{"formula": "Ga₃B₂NP₄", "sg": "R3m", "case": "applied [0001]–[11-20] shear of +2.25%", "xc": "r²SCAN", "mean nearest-neighbor separation [Å]": 1.999, "distance from gallium to the closest atom in its first coordination shell [Å]": 2.085, "longest Ga–neighbour distance in the first coordination sphere [Å]": 2.326}
{"formula": "Al2InN3", "sg": "Immm", "case": "on the lattice of Sc2InN3", "xc": "GGA-PBE", "remark": "doubtful", "average high-frequency dielectric constant": 8.884, "long-wavelength refractive index n∞ averaged over polarisation directions": 2.981}
{"formula": "Sn₅C₃Ge₂", "sg": "I-4m2", "case": "under 3 GPa pressure", "xc": "LDA", "near-Fermi-level density of states (DOS, window half-width ≈ 0.2 eV) [states/eV per atom]": 0.101}
{"formula": "hexagonal TiB₂", "case": "under 8 GPa pressure", "xc": "CHGNet 0.3.0 (machine-learned potential)", "remark": "without LO-TO splitting", "maximum zone-center phonon frequency (no LO-TO splitting) [cm-1]": 615}
{"formula": "Mg₅S₂Se₃", "sg": "I-4m2", "xc": "GGA-PBE", "remark": "without LO-TO splitting", "maximum zone-center phonon frequency (no LO-TO splitting) [cm-1]": 370}
{"formula": "Nb₂Se₅", "sg": "I4/mmm", "case": "under 2 GPa pressure", "xc": "LDA", "near-Fermi-level density of states (DOS, window half-width ≈ 0.2 eV) [states/eV per atom]": 0.516}
{"formula": "TaSbO₅", "sg": "P2/m", "xc": "r²SCAN", "mean atomic volume [A^3/atom]": 12.2}
{"formula": "Ru₁₁Rh", "sg": "Amm2", "xc": "optB86b-vdW", "computed E_gap [eV]": 0.00}
{"formula": "Ge₃N₂O₃", "sg": "Cmc2₁", "xc": "LDA", "remark": "doubtful: it includes the strain energy of another functional's geometry", "E_f [eV/atom]": -1.11}
{"formula": "CdNiCl₄", "sg": "C2/m", "case": "[010] axis strained uniaxially by -1.2%", "xc": "PBE0", "net spin moment [μB per atom]": 0.33}
{"formula": "NbAl₂", "sg": "I4/mmm", "case": "under 9 GPa pressure", "xc": "r²SCAN", "mean atomic volume [A^3/atom]": 15.3}
{"formula": "Sr₂RuTaO₆", "sg": "P4/mmm", "xc": "GGA-PBE", "theoretical density [g cm⁻³]": 7.045, "mean nearest-neighbor separation [Å]": 2.134, "cell length a [Å]": 4.033, "c lattice constant [Å]": 8.016, "mean distance between the tantalum site and the 6 closest atoms [Å]": 1.998}
{"formula": "FePtNi", "sg": "P3m1", "xc": "SCAN", "near-Fermi-level density of states (DOS, window half-width ≈ 0.2 eV) [states/eV per atom]": 0.768, "mean Fermi speed [10⁵ m/s]": 4.431, "DOS spin polarization near EF [%]": -59.81, "largest local magnetic moment (spin contribution) [μ_B]": 3.046}
{"formula": "Ga₂S₃", "sg": "R-3c", "experiment": "Ga2S3 (Cc): formation enthalpy = -516 kJ/mol, or -1.07 eV/atom (298 K, thermochemical tables)", "xc": "SevenNet-l3i5 (machine-learned potential)", "E_f [eV/atom]": -0.47}
{"formula": "GdPd₃", "sg": "Pm-3m", "case": "biaxially strained by +1.6% in the (110) plane", "experiment": "unstrained GdPd3 (cubic AuCu3 type, Pm-3m): saturation moment per atom = 1.75 μB (1.8 K, isothermal magnetisation)", "xc": "r²SCAN", "net spin moment [μB per atom]": 1.81}
{"formula": "CdZn₃Se₃Te", "sg": "Cm", "case": "[010] axis strained uniaxially by -3.6%", "xc": "Stillinger-Weber (force field)", "strain energy per atom [meV per atom]": 9.548, "longitudinal stress in uniaxial tension (+) or compression (−) [GPa]": -3.246}
{"formula": "Ga3AlP3Sb", "sg": "Amm2", "xc": "GGA-PBE", "lowest ω_opt(Γ) (< 0 if imaginary) [cm-1]": 56.66}
{"formula": "Cs2NiF6", "sg": "Fm-3m", "xc": "GGA-PBEsol", "mean atomic volume [A^3/atom]": 18.5}
{"formula": "HfZrMo₂Si₂", "sg": "Pmc2₁", "case": "biaxially strained by -1.6% in the (001) plane", "xc": "r²SCAN", "mean atomic volume [A^3/atom]": 16.3}
{"formula": "Nb₂CN", "sg": "P4/mmm", "xc": "GGA-PBEsol", "remark": "doubtful", "energy relative to the ordered R-3m structure [meV per atom]": 27.09}
{"formula": "TiWO5", "sg": "Pmn21", "xc": "PET-OMAD-S (machine-learned potential)", "Debye temperature from elastic constants [K]": 426.6}
{"formula": "Pd₂Ni₆Ge₇Si", "sg": "Pm", "case": "biaxially strained by -1% in the (001) plane", "xc": "rSCAN", "near-Fermi-level density of states (DOS, window half-width ≈ 0.4 eV) [states/eV per atom]": 0.301}
{"formula": "Ga₂Al₂P₃As", "sg": "Amm2", "xc": "GFN1-xTB (tight binding)", "mean atomic volume [A^3/atom]": 22.0}
{"formula": "Li₃Cd", "sg": "Fm-3m", "xc": "revPBE", "c44 [GPa]": 18.76, "Poisson's ratio (Voigt–Reuss–Hill average)": 0.331}